DFT results

formula & space group & theory & result & experimental value \\
\hline
delta3-molybdenum mononitride & - & MS2 & isotropic shear modulus 225 GPa; isotropic Young's modulus 559 GPa; isotropic Poisson's ratio 0.241; elastic constant C11 570 GPa; elastic constant C12 204 GPa; elastic constant C13 238 GPa & shear modulus 190 GPa (ultrasonic sound velocities) \\
C14 Os$_{2}$Y & - & LAK & energy of formation -0.34 eV per atom & formation enthalpy -74.4 kJ/mol (powder, direct synthesis calorimetry at 1473 K) \\
cubic perovskite potassium niobate & - & optB86b-vdW & isotropic shear modulus 119 GPa; isotropic Young's modulus 294 GPa; isotropic Poisson's ratio 0.236; elastic constant C11 407 GPa; elastic constant C12 74.7 GPa; elastic constant C13 74.7 GPa & C11 255 GPa (cubic perovskite), C12 80 GPa (cubic, high-temperature cubic phase) \\
Pt$_{3}$Ta & P2$_{1}$/m, #11 & LAK & volume 16.1 Å³ per atom & volume 15.35 Å³/atom (diffraction) \\